monoclinic Pb3Ti2SnO9 (Pm, no. 6), +0.75% biaxial strain in the (001) plane
functional: LDA+U
remark: doubtful
CBM effective mass: 0.88 m0

cubic Mg2LiGe (F-43m, no. 216)
functional: DFT-PBEsol
remark: doubtful
density of states N(E) averaged over approximately EF ± 0.2 eV: 0.394 states/eV per atom
average electron speed at the Fermi level: 7.763 10⁵ m/s

trigonal Cu2InGaO4 (P-3m1, no. 164)
functional: DFT-PBE
remark: doubtful
hole effective mass (harmonic mean over directions): 3.128 m0

orthorhombic NaCuInS3 (Imm2, no. 44)
functional: MACE-MPA-0 (machine-learned potential)
ΔHf: -0.40 eV atom⁻¹

4H-SiC, +2.25% biaxial strain in the (0001) plane
functional: MEAM (force field)
cell volume per atom: 10.8 Å3/atom
experimental value: unstrained SiC (24-layer polytype, R3m): volume = 10.37 Å³/atom (diffraction)

orthorhombic LiScSe2 (Imma, no. 74)
functional: DFT (LDA)
incompressibility: 66 GPa

PtZrTiS6, sheet, +0.75% biaxial strain in its plane
functional: RPBE
electron affinity χ: 5.17 eV

rhombohedral SrSnNCl (R3m, no. 160)
functional: DFT-PBEsol
cell volume per atom: 22.1 Å3/atom

hexagonal WMo3S8 (P-6m2, no. 187)
functional: DFT (LDA)
hole effective mass (harmonic mean over directions): 0.730 m0

monoclinic In2GaAlO6 (Cm, no. 8)
functional: DFT-PBE
remark: doubtful
hole effective mass (harmonic mean over directions): 4.648 m0

cubic Sr3AsSb (Pm-3m, no. 221), at 2 GPa
functional: GW (G0W0 from PBEsol)
computed lowest direct bandgap: 0.735 eV

tetragonal AuGa2 (I4/mcm, no. 140)
functional: DFT-PBE
ΔHf: -0.15 eV atom⁻¹

tetragonal NdMn2Si2 (I4/mmm, no. 139)
functional: DFT-r2SCAN
density of states N(E) averaged over approximately EF ± 0.2 eV: 0.626 states/eV per atom
degree of spin polarisation around EF: -30.65 %
maximum site-projected spin moment: 2.669 μB
experimental value: ordered moment = 2.83 μB (for Nd, 1.6 K, neutron diffraction)

CuVOTe (P4/nmm)
functional: PBE+U
density of states N(E) averaged over approximately EF ± 0.2 eV: 0.256 states/eV per atom
degree of spin polarisation around EF: 56.52 %
maximum site-projected spin moment: 2.013 μB

hexagonal SnAu (P63mc, no. 186), on the lattice of SnGe
functional: r²SCAN+SOC
remark: doubtful
total density of states (TDOS) at EF: 0.528 states/eV per atom
average electron speed at the Fermi level: 7.427 10⁵ m/s

SnS2 (P42/mnm)
functional: DFT-PBEsol
D_calc: 4.352 g/cm³
average nearest-neighbor distance: 2.514 Å
length of lattice vector a: 6.080 Å
lattice constant c: 3.774 Å
average S-site bond length (3 nearest neighbors): 2.555 Å
experimental value: SnS2 (berndtite, P-3m1): density = 4.5 g/cm³ (synthetic)

orthorhombic TaWN2 (Pmm2, no. 25)
functional: DFT-PBE
density of states N(E) averaged over approximately EF ± 0.2 eV: 0.403 states/eV per atom
average electron speed at the Fermi level: 4.937 10⁵ m/s

simple cubic Bi (Pm-3m)
functional: DFT (LDA)
cell volume per atom: 32.6 Å3/atom
experimental value: Bi (R-3m): volume = 34.99 Å³/atom (4 K, diffraction)

tetragonal Mg2SO (P4/mmm, no. 123), +1% biaxial strain in the (001) plane
functional: GW (G0W0 from PBE)
computed lowest direct bandgap: 4.612 eV

cubic LiAg7 (Fm-3m, no. 225), -1.6% uniaxial strain along [110]
functional: PET-OMAD-S (machine-learned potential)
cell volume per atom: 16.2 Å3/atom

orthorhombic FeTeSe (Pmn21, no. 31)
functional: DFT-PBE
computed electronic band gap: 0.22 eV

monoclinic HfZr4WN6 (Pm, no. 6)
functional: DFT-r2SCAN
density of states N(E) averaged over approximately EF ± 0.4 eV: 0.325 states/eV per atom

h-BN (P63/mmc), -1.5% uniaxial strain along [1-100]
functional: GW (G0W0 from PBE)
computed electronic band gap: 5.13 eV
experimental value: unstrained BN (hexagonal, P63/mmc): band gap = 6.4 eV (approximate)

hexagonal ScN (P63/mmc, no. 194)
functional: GLLB-SC
hole effective mass (harmonic mean over directions): 0.447 m0